Computed values

Formula  Space group  System  Theory  Result  observed
K2PbI4  Imma  -  PBEsol  lowest optical phonon at the zone centre (negative if imaginary) -25.91 cm⁻¹  -
WTe2  Cmce  on the lattice of MnTe2  LDA  density of states within about 0.2 eV of the Fermi level 0.544 states/eV per atom  -
ordered Sn$_{2.5}$Ge$_{0.5}$N$_{4}$  R$\bar{3}$m, #166  -  HSE06  calculated smallest direct gap 1.475 eV  -
PrRhSi  P4/nmm, #129  using the PrCoSi cell parameters  HISS  calculated band gap 0.00 eV  -
wurtzite CdTe  P63mc  +1.2% shear strain between [11-20] and [1-100]  DSH  calculated smallest direct gap 1.672 eV  CdTe (P63mc): band gap = 1.47 eV (film, UV-Vis absorption)
Ti$_{5}$Mo$_{4}$Fe  P4/mmm, #123  -  r2SCAN  lattice constant a 3.090 Å; lattice constant c 15.90 Å; density 7.430 g/cm³; mean distance to the nearest neighbour 2.686 Å  -
Rb$_{2}$SiH$_{5}$F  I4mm, #107  -  DD-r2SCANH  calculated smallest direct gap 5.945 eV  -
TiNb$_{2}$  P6$_{3}$/mmc, #194  -  PET-OMat-S (machine-learned potential)  volume 18.9 Å³/atom  -
In$_{2}$NiAu$_{3}$Sn$_{3}$  P3m1, #156  -  vdW-DF-C09  formation energy 0.03 eV/atom  -
MoF$_{3}$  Pm$\bar{3}$m, #221  -  HSE06  largest spin moment on one atom 2.624 μB  MoF3 (rhombohedral VF3 type, R-3c): ordered moment = 3 μB (for Mo, approximate, neutron diffraction)
C15 TiCr$_{2}$  -  under 16 GPa pressure  HSEsol  calculated band gap 0.00 eV  -
Cs2TlCrF6  Fm-3m  -  HSE06  calculated band gap 5.51 eV  -